First-principles data

Crystal	Space group	Theory	V/N [Å³ per atom]	experiment
silver indium sulfide	R-3m	PET-OMat-S (machine-learned potential)	20.3	volume 19.76 Å³/atom (diffraction)
TiNbSi4	F222	PBE	14.5	-
Pb4TeSSe2	I4/mmm	PBEsol	29.0	-
Ag5SbS4	Cmc21	SevenNet-0 (machine-learned potential)	22.7	volume 20.80 Å³/atom (diffraction)